eta-AuSn4 (space group Ccce) by HSE => volume 25.4 Å³ per atom; vs observed: AuSn4 (Aea2): volume 24.84 Å³/atom (diffraction)